| compound | symmetry | system | measured | functional | remark | result |
|---|---|---|---|---|---|---|
| Sr₂HfPbO₆ | I4/m | - | - | SevenNet-0 (machine-learned potential) | - | E_f -2.57 eV/atom |
| ErFe₄Co₅Ge₄ | I4/mcm | - | - | DFT (PBE) | - | V/N 13.0 Å3/atom |
| BaAl4 | I4/mmm | - | - | SCAN | - | V/N 23.4 Å3/atom |
| CoFe | R3̄m | - | Fe0.5Co0.5 (B2, Pm-3m): ordered moment 3 μB (for Fe, ordered alloy, approximate value, polarised neutron diffraction) | WC | - | density of electronic states g(E) within roughly 0.2 eV on either side of the Fermi level 1.508 states/eV per atom; average electron speed at the Fermi level 2.626 10⁵ m/s; spin polarization near the Fermi level -1.22 %; maximum spin magnetic moment on a single atom 2.119 μB |
| ordered MgS₀.₅Se₀.₅ | P4̄m2 | +1.6% uniaxial strain along [001] | - | DFT (PBEsol) | without LO-TO splitting | ω_max(Γ) 330 cm⁻¹ |
| zinc-blende AlP | F-43m | - | - | GFN1-xTB (tight binding) | - | V/N 21.5 Å3/atom |
| Ni4GeSi3 | Pm | +2.25% shear strain between [100] and [001] | - | DFT (PBE) | - | density of electronic states g(E) within roughly 0.2 eV on either side of the Fermi level 0.301 states/eV per atom; E_strain 2.495 meV per atom; shear stress τ 2.799 GPa |
| Bi₂Ga₂As₃Br₃ | - | freestanding sheet | - | rVV10 | - | average nearest-neighbor distance 2.586 Å; thickness between the outermost atoms 7.995 Å; a-axis length 4.065 Å; b lattice parameter 6.907 Å; Ga-site bond length averaged over the 6 nearest neighbours 2.862 Å |
| tetragonal hafnium dioxide | - | - | HfO2 (phase not stated): Poisson's ratio 0.25 (bulk value) | DFT (PBEsol) | doubtful | Poisson's ratio (Hill) 0.345 |
| Pt2Si | P-62m | +2.4% biaxial strain in the (0001) plane | - | WC | - | density of electronic states g(E) within roughly 0.2 eV on either side of the Fermi level 0.193 states/eV per atom |
| zinc-blende CdSe | F-43m | - | CdSe (F-43m): Young's modulus 53 GPa (film, on GaSb (211)B substrate, nanoindentation); CdSe (P63mc): shear modulus 15.3 GPa | DFT (PBEsol) | - | Voigt–Reuss–Hill shear modulus 15.36 GPa; E_VRH 41.92 GPa; elastic tensor component C11 63.35 GPa; elastic tensor component C12 46.00 GPa; elastic tensor component C44 22.50 GPa |
| LiBeAs | P4/nmm | - | density 3.41 g/cm³ (ZrSiS type, single crystal), a = 3.749, c = 6.219 Å (diffraction) | DFT (PBE) | - | density 3.446 g/cm3; average nearest-neighbor distance 2.449 Å; a-axis length 3.752 Å; length of lattice vector c 6.220 Å; Be-site bond length averaged over the 12 nearest neighbours 2.616 Å |
| WReS₄ | Cm | +1.5% biaxial strain in the (100) plane | - | r²SCAN+D3(BJ) | - | a-axis length 12.31 Å; b lattice parameter 3.210 Å; length of lattice vector c 5.583 Å; density 7.592 g/cm3; average nearest-neighbor distance 2.388 Å; minimum first-shell distance around W 2.399 Å |
| ordered W₀.₃₇₅Mo₀.₆₂₅N | C2/m | -2% uniaxial strain along [001] | - | DFT (PBEsol) | - | density of electronic states g(E) within roughly 0.4 eV on either side of the Fermi level 0.450 states/eV per atom; E_strain 6.403 meV per atom; uniaxial stress (+ tensile, − compressive) -10.89 GPa |
| Co₃Pd | C2/m | spins ferromagnetic | - | RPBE | - | density of electronic states g(E) within roughly 0.2 eV on either side of the Fermi level 0.964 states/eV per atom; average electron speed at the Fermi level 3.102 10⁵ m/s; spin polarization near the Fermi level -72.45 %; maximum spin magnetic moment on a single atom 1.837 μB |
| hcp Ag | P63/mmc | - | Ag (Fm-3m): Young's modulus 80 GPa (bulk); Ag (fcc, Fm-3m): shear modulus 28 GPa | SevenNet-0 (machine-learned potential) | - | Voigt–Reuss–Hill shear modulus 17.77 GPa; E_VRH 50.06 GPa; elastic tensor component C11 116.5 GPa; elastic tensor component C12 81.78 GPa; elastic tensor component C13 75.10 GPa; elastic tensor component C33 121.4 GPa |